Computed values

When Si0.5Ge0.5 (diamond-type random alloy, Fd-3m) is measured, the highest zone-centre phonon is 490 cm⁻¹ (film, 300 K, Raman scattering). With LDA, we obtain for wurtzite SiGe (space group P63mc) (-0.75% uniaxial strain along [1-100]) (remark: without LO-TO splitting) a highest zone-center phonon of 416 cm⁻¹.
Calculations on ordered Ge₀.₁₂₅Si₀.₈₇₅ (space group P-43m, #215) with LDA yield a bulk modulus of 94 GPa.
With PBE, we obtain for Tb₂Fe₁₁Ni₆ (space group R-3m, #166) a volume of 13.2 Å³ per atom.
Calculations on CuVOSe (space group Pmm2, #25) with PBEsol yield a volume of 14.4 Å³ per atom.